## La2TaN3O in Immm, Ta(i)^×, 35 atoms per supercell, pure elements as reference
AM05 results
remark: doubtful: it includes the strain energy of another functional's geometry
defect formation energy: 2.9 eV

## InGaAl4As6 in Cm
HSE06 results
theoretical widest gap near the Fermi level: 1.858 eV
theoretical gap between filled and empty levels: 1.858 eV

## CoPt2Ni in R-3m, (11-20)-oriented surface, 8.0 Å thick film
vdW-DF-cx results
remark: doubtful: it includes the strain energy of another functional's geometry
surface energy: 2.7 J/m²

## NaBC in P63/mmc, (11-20)-oriented surface, 8.4 Å thick film
optB88-vdW results
theoretical smallest direct gap: 1.301 eV

## YZr2Ga, (110)-cut slab, ca. 8 Å thick, in the ordered crystal's own setting, outermost Zr sites occupied by Ti
PBEsol results
net moment: 0.1 μB per atom

## WMo2S5Te in Cm, freestanding sheet, number of layers: 1
rVV10 results
remark: doubtful
electron affinity: 3.8 eV

## CrTiHfN3 in P3m1, neutral Cr vacancy, 24-atom cell
r²SCAN results
remark: not the ground state
density of states within about 0.4 eV of the Fermi level: 0.299 states/eV per atom
spin polarisation near the Fermi level: -9.86 %
net spin moment of the cell: 6.064 μB
largest spin moment on one atom: 2.307 μB

## YTaCo4B4 in P4/mmm, V(B)^× (5-fold site), 40 atoms per supercell, pure elements as reference
HSE06 results
remark: doubtful: it includes the strain energy of another functional's geometry
defect formation energy: 3.5 eV

## LaRuCoB2 in I-4m2, (100)-oriented surface, 11.3 Å thick film
BEEF-vdW results
remark: doubtful: it includes the strain energy of another functional's geometry
surface energy: 2.2 J/m²

## Mn3CoSi in P213
r²SCAN results
remark: doubtful
lowest optical phonon at the zone centre (negative if imaginary): 111.5 cm⁻¹

## Ba2CuF6 in Cmce
r²SCAN results
lattice constant a: 15.79 Å
lattice constant b: 5.831 Å
lattice constant c: 5.924 Å
observed: a = 15.792, b = 5.915, c = 5.814 Å (diffraction, on the paper's own axes)

## AuCu2 in I4/mmm, (110)-oriented surface, 4.3 Å thick film
HSE06 results
work function: 4.9 eV

## SnSi3 in Pm, Bi substituting for Sn (site 3 of 3), 1 in 6
HSE06 results
density of states within about 0.4 eV of the Fermi level: 0.172 states/eV per atom

## CaIn2Bi2 in P63/mmc
PBEsol results
remark: without LO-TO splitting
top optical phonon: 176 cm⁻¹

## BaRu2BP in I4mm, Ru(P)^×, cell size N_atoms = 25
r²SCAN results
density of states within about 0.4 eV of the Fermi level: 0.550 states/eV per atom

## Pt3AuZn2 in P4/mmm
r²SCAN results
volume: 15 Å³ per atom